Compound & Symmetry & Case & Method & Remark & Result & observed \\
\hline
orthorhombic CoNi14In7 & Amm2 & - & r2SCAN meta-GGA & - & density 9.16 g/cm³; energy above competing phases 69 meV/atom; cohesive energy 4.01 eV/atom; states at Fermi level 0.54 per eV per atom & - \\
triclinic strontium tetraphosphate & P1 & - & r2SCAN meta-GGA & - & volume 14 Å³ per atom & Sr3P4O13 (P-1): volume = 13.49 Å³/atom (diffraction) \\
orthorhombic cesium trifluoride & Pnnm & - & r2SCAN meta-GGA & - & net moment 0.0 μB per atom & - \\
orthorhombic Cs2HgSe2 & Pbam & - & HSE06 hybrid DFT & - & calculated least direct gap 2.88 eV & optical gap = 2.9 eV (powder, diffuse reflectance onset) \\
orthorhombic EuGaAlS4 & Ama2 & - & r2SCAN meta-GGA & the magnetic order is undecided & net moment 1.0 μB per atom & - \\
monoclinic InPaO4 & C2/c & - & DD-r2SCANH with spin-orbit coupling & - & calculated band gap 5.1 eV & - \\
monoclinic TiTcO4 & P2/c & - & r2SCAN+U & - & net moment 0.0 μB per atom & - \\
tetragonal CaGaN & P4/nmm & - & DFT (PBE) & - & calculated band gap 0.0 eV & - \\
tetragonal Ca2TiGeO6 & I4/m & - & HSE06 hybrid DFT & - & calculated least direct gap 4.68 eV; density 4.60 g/cm³; energy above competing phases 44 meV/atom & - \\
orthorhombic YTi2O4 & Cmcm & - & r2SCAN meta-GGA & - & volume 11 Å³ per atom & - \\
rhombohedral Rb3Mo7S14F3 & R3 & treated as non-magnetic & r2SCAN+rVV10 & - & density 4.16 g/cm³; cohesive energy 4.68 eV/atom & - \\
Rb3GdO3 & P213 & - & r2SCAN meta-GGA & the magnetic order is undecided & largest atomic moment 6.76 μB; magnetisation 0.54 T; lead of parallel spins over the best other order 0.0 meV per magnetic atom & - \\
hexagonal Ba2CrRuO6 & P6_3mc & transition: Curie & PBE force theorem & - & Curie-Weiss temperature by the force theorem -782 K; magnon bandwidth by the force theorem 229 meV & - \\
orthorhombic TlAuS & Pmma & - & r2SCAN+rVV10 & - & net moment 0.0 μB per atom & - \\
monoclinic lithium barium phosphate & - & - & DFT (PBE) & - & density 3.93 g/cm³; energy above competing phases -7 meV/atom; cohesive energy 5.48 eV/atom & - \\
orthorhombic Rb5Tl2In2I9 & Immm & - & r2SCAN meta-GGA & - & volume 47 Å³ per atom & - \\
tetragonal SrCrO2 & I-42d & - & r2SCAN meta-GGA & - & largest atomic moment 2.88 μB; magnetisation 0.00 T; lead of parallel spins over the best other order -42 meV per magnetic atom & - \\
FeSi-type rhenium monosilicide & - & - & DFT (PBE) & - & bulk modulus 248 GPa & - \\
tetragonal Cs2NbSeBr5 & I4mm & - & HSE06 hybrid DFT & - & calculated band gap 2.2 eV & - \\
tetragonal RbCrF4 & P4/mbm & - & r2SCAN meta-GGA & - & net moment 0.0 μB per atom & - \\
CrNi3B4 & Pmc21 & - & r2SCAN meta-GGA & - & net moment 0.1 μB per atom & - \\
RbF3 & I4/mcm & - & PBE0 & - & calculated least direct gap 5.59 eV; density 3.16 g/cm³; energy above competing phases 82 meV/atom & - \\
tetragonal Mg2PtH & I4/mcm & - & DFT (PBE) & - & net moment 0.0 μB per atom & - \\
orthorhombic TaNiB & Pnma & - & r2SCAN meta-GGA & - & net moment 0.0 μB per atom & - \\